Simulation summary

## BiKTe2 (Fd-3m)
r²SCAN+rVV10 results
bulk modulus K: 32 GPa

## NdLaNa2Te4 (Cm)
r2SCAN meta-GGA results
bulk modulus K: 33 GPa

## BaAl2Sb2 (P63/mmc)
r²SCAN+rVV10 results
bulk modulus K: 47 GPa

## W4NaSi9P15 (P-3m1)
r²SCAN+rVV10 results
bulk modulus K: 47 GPa

## KBTeO5 (Pna2_1)
r2SCAN meta-GGA results
bulk modulus K: 126 GPa

## AlGe14As (R3m)
r2SCAN meta-GGA results
bulk modulus K: 70 GPa

## CuInSe2 (copper indium selenide) (Pmc2_1)
r²SCAN+rVV10 results
bulk modulus K: 64 GPa
experiment: CuInSe2 (I-42d): bulk modulus = 72 GPa (X-ray diffraction in a diamond anvil cell)

## In4Sc2O9 (P-3c1)
r2SCAN meta-GGA results
bulk modulus K: 181 GPa